DFT results

PBE+D3(BJ) run on NbW2S5Se [Cm, no. 8] finished: mean atomic volume = 18.0 A^3/atom
GGA-PBE run on Ta2VSi6 [C222, no. 21] finished: mean atomic volume = 14.2 A^3/atom
PBE+D3(BJ) run on CuSnO2 [P4mm, no. 99] finished: mean atomic volume = 15.1 A^3/atom
GGA-PBEsol run on In2O3 [Pbcn] finished: mean atomic volume = 12.3 A^3/atom [measured: In2O3 (R-3c): volume = 12.61 Å³/atom (diffraction)]
SevenNet-0 (machine-learned potential) run on AgNiAl [I4mm] (remark: doubtful: it relaxed to a cell whose proportions differ from the given one's by over 8%) finished: mean atomic volume = 14.2 A^3/atom
SevenNet-0 (machine-learned potential) run on CoAuIn2 [Cmmm, no. 65] finished: mean atomic volume = 20.5 A^3/atom
GGA-PBE run on cubic cadmium sulphide [F-43m, no. 216] finished: mean atomic volume = 25.9 A^3/atom [measured: volume = 24.81 Å³/atom (diffraction)]
PET-OMat-S (machine-learned potential) run on CsKLiLaCl6 [I-4m2, no. 119] finished: mean atomic volume = 31.0 A^3/atom
GGA-PBE run on zincblende gallium(III) phosphide finished: mean atomic volume = 20.9 A^3/atom [measured: volume = 20.24 Å³/atom (diffraction)]
MACE-MPA-0 (machine-learned potential) run on TaNbC2 [P-6m2] finished: mean atomic volume = 13.1 A^3/atom
GGA-PBE run on Ti2SiTe6 [C2/m, no. 12] finished: mean atomic volume = 28.2 A^3/atom
SevenNet-0 (machine-learned potential) run on B1 cerium monotelluride finished: mean atomic volume = 32.4 A^3/atom [measured: volume = 31.95 Å³/atom (diffraction)]
MACE-MPA-0 (machine-learned potential) run on Mg3Li2Au [P-3m1, no. 164] finished: mean atomic volume = 18.2 A^3/atom
rigid-ion Morse (force field) run on Ba2SnTiO6 [P4/mmm, no. 123] finished: mean atomic volume = 13.4 A^3/atom
PET-MAD-S 1.6+D3(BJ) (machine-learned potential) run on calcium hafnium sulfide (CaHfS3) [R32, no. 155] finished: mean atomic volume = 23.1 A^3/atom
GGA-PBE run on CoCu3 [Pm-3m, no. 221] finished: mean atomic volume = 11.8 A^3/atom
GGA-PBEsol run on ordered Al0.5Ga0.5As [Cm, no. 8] (remark: doubtful) finished: mean atomic volume = 23.0 A^3/atom
RPBE run on zinc-blende GaAs [F-43m] finished: mean atomic volume = 24.7 A^3/atom [measured: volume = 22.59 Å³/atom (diffraction)]
LDA run on GeBi2Te4 [R-3m, no. 166] finished: mean atomic volume = 31.0 A^3/atom [measured: volume = 29.61 Å³/atom (diffraction)]
LDA run on InAlO3 [R3c, no. 161] finished: mean atomic volume = 10.0 A^3/atom
GGA-PBE run on ordered Mg0.5Cd0.5S0.5Se0.5 [P3m1, no. 156] finished: mean atomic volume = 26.4 A^3/atom
non-SCC DFTB (tight binding) run on silicon dioxide (SiO2) [Pna21, no. 33] finished: mean atomic volume = 13.9 A^3/atom [measured: SiO2 (P3121): volume = 12.58 Å³/atom (diffraction)]
PET-OMAD-S (machine-learned potential) run on ordered InP0.5As0.25Sb0.25 [Cm, no. 8] finished: mean atomic volume = 28.2 A^3/atom
GGA-PBEsol run on wurtzite indium(III) arsenide finished: mean atomic volume = 28.2 A^3/atom [measured: InAs (F-43m): volume = 27.79 Å³/atom (diffraction)]
GGA-PBEsol run on WMoSi4 [C2/m] finished: mean atomic volume = 13.3 A^3/atom
PET-MAD-S 1.6 (machine-learned potential) run on rhodium silicide (RhSi) [P21/c, no. 14] finished: mean atomic volume = 13.2 A^3/atom [measured: volume = 13.04 Å³/atom (diffraction)]
GGA-PBEsol run on tellurium (Te) [Pm-3m, no. 221] finished: mean atomic volume = 31.3 A^3/atom [measured: Te (P3221): volume = 33.77 Å³/atom (diffraction)]
CHGNet 0.3.0 (machine-learned potential) run on 2H-LiNbS2 [P63/mmc, no. 194] finished: mean atomic volume = 15.9 A^3/atom [measured: volume = 15.49 Å³/atom (diffraction)]
PBE+U run on CdCuAl4O8 [F-43m] finished: mean atomic volume = 10.3 A^3/atom
PET-OMAD-S+D3(BJ) (machine-learned potential) run on TiSi3C4 [P3m1, no. 156] finished: mean atomic volume = 10.8 A^3/atom
GGA-PBE run on Hf2Zr4C3N3 [C2/m] finished: mean atomic volume = 12.5 A^3/atom
GFN1-xTB (tight binding) run on silicon-I finished: mean atomic volume = 22.0 A^3/atom [measured: volume = 20.02 Å³/atom (diffraction)]